Computed values

compound	space group	case	method	remark	result	experimental value
MnCo7	Im-3m	-	HSE06	-	lowest optical-branch frequency at the BZ center (negative for an imaginary mode) 151.6 cm-1	-
Ti4MoSi3	No. 65	at a pressure of 2 GPa	PBEsol+DMFT	-	largest lasting magnetic moment of any d shell in the paramagnetic regime 0.167 μB; maximum instantaneous local moment of a d shell 1.681 μB; quasi-particle mass in units of the bare band mass 1.175	-
Lu2SnO	No. 129	under uniaxial strain of +1.5% in the [110] direction	r2SCAN	-	volume per atom 20.9 Å³/atom	-
Ti4NiGaN2	P-6m2	-	BLYP	doubtful: it includes the strain energy of another functional's geometry	formation enthalpy -1.14 eV per atom	-
Mg3Y3PtCoAl	No. 174	-	LDA	doubtful: it includes the strain energy of another functional's geometry	formation enthalpy -0.42 eV per atom	-
alpha-V2O5	No. 59	-	r2SCAN+D3(BJ)	-	a-axis lattice constant 3.535 Å; b 11.54 Å; ρ_calc 3.467 g/cm³; ⟨d_NN⟩ 1.686 Å	a = 3.562 Å (12 K, X-ray powder diffraction, on the paper's own axes), density 3.357 g/cm³
Co5Si	No. 189	-	PBEsol	-	volume per atom 10.3 Å³/atom	-
TaNb5Mo6	No. 71	(100)-plane biaxial strain: -3%	SevenNet-0 (machine-learned potential)	-	strain-induced change in total energy 18.46 meV atom⁻¹; average in-plane stress (σ_xx + σ_yy)/2 (tensile > 0) -6.108 GPa	-
In2Al4P5Sb	P3m1	+1.5% biaxial strain in the (10-10) plane	HSE06	-	volume per atom 24.0 Å³/atom	-
Ca6In2O	Fm-3m	-	SevenNet-0 (machine-learned potential)	-	longitudinal sound velocity v_l (polycrystalline) 4.037 km s⁻¹; polycrystalline transverse sound velocity 2.165 km s⁻¹; θ_D from the mean sound velocity 235.7 K	-
TiV2CrC4	R3m	+1.5% biaxial strain in the (0001) plane	r2SCAN	-	ε_⊥ (normal to the (0001) plane) -0.945 %	-
Pd2Ga3	No. 194	-	HSE06	-	near-Fermi-level density of states (DOS, window half-width ≈ 0.2 eV) 0.298 states/eV per atom; elastic stiffness coefficient c11 107.4 GPa; elastic stiffness coefficient c12 111.5 GPa; elastic stiffness coefficient c13 85.08 GPa; elastic stiffness coefficient c33 177.0 GPa; elastic stiffness coefficient c44 71.01 GPa	-
Ba3Sc2Cu2O5S2	No. 139	-	MACE-MPA-0 (machine-learned potential)	-	elastic stiffness coefficient c44 43.76 GPa; isotropic Poisson ratio (VRH) 0.283; longitudinal sound velocity v_l (polycrystalline) 5.040 km s⁻¹; polycrystalline transverse sound velocity 2.771 km s⁻¹; θ_D from the mean sound velocity 357.4 K	-
MnFe2Co4Pt2	No. 156	-	PBEsol	-	net spin moment 1.61 Bohr magnetons per atom	-
MnPt2Ni5	No. 65	-	LDA	-	net spin moment 0.80 Bohr magnetons per atom	-
CaZnPH	No. 186	-	RPA@r2SCAN	doubtful: it includes the strain energy of another functional's geometry	formation enthalpy -0.78 eV per atom	-
Li2BeSnSe4	No. 82	at a pressure of 1.5 GPa	rev-vdW-DF2	doubtful	CBM effective mass 0.30 m0	-
Na2AlH5	P4/mmm	-	RPA@r2SCAN	-	formation enthalpy -0.23 eV per atom	-
RbRaF6	Pm-3	-	PBEsol	-	volume per atom 17.3 Å³/atom	-
Sr2ZrPbO6	No. 12	-	r2SCAN	-	ρ_calc 6.612 g/cm³; ⟨d_NN⟩ 2.177 Å; a-axis lattice constant 10.14 Å; b 5.874 Å; lattice constant c 5.899 Å; conventional-cell β 125.5 deg	-
CuPt-ordered GaP0.5As0.5	-	at a pressure of 1.5 GPa	LDA	-	calculated bandgap 1.03 eV	GaP0.5As0.5 (alloy, F-43m) at ambient pressure: band gap 2.0 eV (300 K)
Mg2CuAlTe4	I-42m	-	vdW-DF3-opt2	-	volume per atom 30.5 Å³/atom	-
Li7Ga	No. 2	-	r2SCAN	-	ρ_calc 1.372 g/cm³; ⟨d_NN⟩ 2.755 Å; a-axis lattice constant 5.066 Å; b 5.070 Å; lattice constant c 5.938 Å; ⟨d_NN⟩ (Ga site, 12-fold coordination) 2.874 Å	-
C2H4P4	No. 9	-	B3LYP	-	calculated bandgap 2.31 eV	-
Al5P2As2Sb	No. 5	-	r2SCAN	-	longitudinal sound velocity v_l (polycrystalline) 6.352 km s⁻¹; polycrystalline transverse sound velocity 3.639 km s⁻¹; θ_D from the mean sound velocity 423.1 K	-
ZrSi4C5	R3m	-	r2SCAN	-	CBM effective mass 0.34 m0	-
NiAs-type MgSe	No. 194	-	optB88-vdW	-	volume per atom 21.3 Å³/atom	-
IrCr2SbO8	No. 65	-	r2SCAN	doubtful	formation enthalpy -1.78 eV per atom	-
Pd5Ag	C2/m	+2% biaxial strain in the (001) plane, other dimensions held	r2SCAN	-	near-Fermi-level density of states (DOS, window half-width ≈ 0.2 eV) 1.675 states/eV per atom; average in-plane stress (σ_xx + σ_yy)/2 (tensile > 0) 6.589 GPa	-
HfNb3C2P2	No. 156	-	PBEsol	-	near-Fermi-level density of states (DOS, window half-width ≈ 0.2 eV) 0.244 states/eV per atom	-
BiInF6	No. 148	-	r2SCAN	-	volume per atom 16.5 Å³/atom	-
K2LiAg3V2O8	P-4	-	r2SCAN	-	m_h* (harmonic average over directions) 1.710 m0	-